First-principles data

Compound  Symmetry  Case  measured  Functional  Remark  Result
Hf2Ni2GeSi3  Pm, monoclinic  +2% [100] uniaxial strain  -  PBE  -  average volume per atom 16.5 Å³/atom
AuMnVF6  P42nm, tetragonal  -  -  PBE+U  -  lattice parameter a 5.109 Å; lattice constant c 10.16 Å
Pb2TiHfO6  P4/mmm, tetragonal  -  -  PBE0  -  theoretical bandgap energy 3.57 eV
rock-salt ZrN  Fm-3m, cubic  +3% biaxial strain parallel to (001), zero out-of-plane strain  -  PET-OMAD-S (machine-learned potential)  without LO-TO splitting  highest-frequency Γ mode without LO–TO splitting 490 cm-1
TiWRu3Ni3  Pmm2, orthorhombic  (100)-plane biaxial strain: +3%  -  PET-OMat-S (machine-learned potential)  -  energy difference ΔE with respect to the unstrained lattice 17.48 meV per atom; average in-plane stress (tensile positive) 6.630 GPa
KLaSn2O6  Fm-3m, cubic  -  -  r²SCAN  -  average volume per atom 13.3 Å³/atom
TaWCo6  P-6m2, hexagonal  -  -  LDA  -  compression modulus 323 GPa
MoSiC2  P63mc  +1% biaxial strain in the (0001) plane  -  PBEsol  -  strain perpendicular to the (0001) plane -0.547 %
RhPtO4  Cmmm, orthorhombic  -  -  PBEsol  -  lattice parameter a 6.338 Å; unit-cell parameter b 6.379 Å; lattice constant c 3.128 Å; theoretical density 9.507 g cm⁻³; average nearest-neighbor distance 1.960 Å; minimum distance from Rh to its nearest neighbors 1.956 Å
MgZrBi2  R-3m  -  -  r²SCAN  -  density of states within about 0.2 eV of the Fermi energy 0.338 states/eV per atom; mean Fermi speed 5.302 10⁵ m/s
ordered Cd0.5Zn0.5O  P-4m2, tetragonal  +2.4% biaxial strain parallel to (001), zero out-of-plane strain  -  PET-MAD-S 1.6 (machine-learned potential)  without LO-TO splitting  highest-frequency Γ mode without LO–TO splitting 469 cm-1
KFeTi2O6  P4/mmm, tetragonal  -  -  HSE06  -  total magnetic moment per atom 0.50 μB/atom
NaFeO2  C2/m  -  -  PBE  -  theoretical bandgap energy 0.00 eV
NbC  P-6m2, hexagonal  -  NbC (Fm-3m): volume 11.16 Å³/atom (diffraction)  CHGNet 0.3.0 (machine-learned potential)  -  average volume per atom 11.9 Å³/atom
K2AuInI6  P4/mmm  -  -  PBE  -  lattice parameter a 5.920 Å; lattice constant c 12.02 Å; theoretical density 4.540 g cm⁻³; average nearest-neighbor distance 3.149 Å
Na2PdC2  P-3m1, trigonal  -  -  rSCAN  -  harmonic mean of the directional hole effective masses 0.763 m0
HfSSe  -  2D form, biaxially strained in plane by +2.25%  -  LDA  -  average nearest-neighbor distance 2.568 Å; thickness t measured between outermost atomic centres 2.919 Å; minimum distance from Hf to its nearest neighbors 2.523 Å; longest Hf–neighbour distance in the first coordination sphere 2.657 Å
T-La2CuO4  I4/mmm, tetragonal  (110)-plane biaxial strain: +3.6%  unstrained La2CuO4 (Cmce): volume 13.58 Å³/atom (diffraction)  PBEsol  -  average volume per atom 13.7 Å³/atom
Ag2MnOF4  Cmcm, orthorhombic  -  -  PBE+U  -  theoretical band gap on the k-point mesh, which may exceed the true gap (0 if below 0.1 eV) 0.00 eV
GaAlNSb  P3m1  on the lattice of GaAlNAs  -  PBEsol  -  density of states within about 0.2 eV of the Fermi energy 0.323 states/eV per atom; mean Fermi speed 5.384 10⁵ m/s
WTiMoS6  -  2D form, uniaxial strain of +1% in the sheet plane, transverse to the shortest primitive vector  -  CHGNet 0.3.0 (machine-learned potential)  -  energy difference ΔE with respect to the unstrained lattice 0.648 meV per atom; uniaxial membrane stress (negative in compression) 0.700 N/m
Ti2IrNi  Fm-3m, cubic  -  -  r²SCAN  -  average volume per atom 14.2 Å³/atom
ordered Sc0.5In0.5N  C2/m, monoclinic  (001)-plane biaxial strain: -0.5%  -  PBEsol  -  longest Sc–neighbour distance in the first coordination sphere 2.289 Å; strain perpendicular to the (001) plane 0.398 %
AuSbO2  P3m1, trigonal  -  -  PBE  -  harmonic mean of the directional hole effective masses 2.258 m0
Ba2PSbSe6  Fm-3m, cubic  -  -  revPBE+D3(BJ)  -  density of states within about 0.2 eV of the Fermi energy 0.662 states/eV per atom
Ti3Co2Ni2Si5  Pmm2  +1% biaxial strain in the (001) plane  -  WC  -  density of states within about 0.4 eV of the Fermi energy 0.417 states/eV per atom
In3GaAs3Sb  Pmm2  -  -  PBEsol  -  theoretical density 5.606 g cm⁻³; average nearest-neighbor distance 2.582 Å; lattice parameter a 4.299 Å; unit-cell parameter b 8.644 Å; lattice constant c 6.063 Å; mean distance d_avg of the 4 nearest atoms from the As site 2.596 Å
Lu3Si2F  P-4m2, tetragonal  -  -  r²SCAN  -  density of states within about 0.2 eV of the Fermi energy 0.801 states/eV per atom
Pb2TiSnO6  Amm2, orthorhombic  -  -  PBE  -  average volume per atom 13.8 Å³/atom
CoGa3  P42/mnm, tetragonal  -0.5% [001] uniaxial strain  unstrained CoGa3 (P42/mnm): a = 6.23, c = 6.431 Å  PBEsol  -  lattice parameter a 6.176 Å; lattice constant c 6.320 Å; theoretical density 7.387 g cm⁻³; average nearest-neighbor distance 2.341 Å; minimum distance from Ga to its nearest neighbors 2.340 Å; longest Ga–neighbour distance in the first coordination sphere 2.846 Å
MgZnO2  P-6m2  -1.5% biaxial strain in the (10-10) plane, other dimensions held  -  WC  -  energy difference ΔE with respect to the unstrained lattice 4.846 meV per atom; average in-plane stress (tensile positive) -5.118 GPa
MnAl  Pm-3m  -  -  vdW-DF-cx  without LO-TO splitting  highest-frequency Γ mode without LO–TO splitting 344 cm-1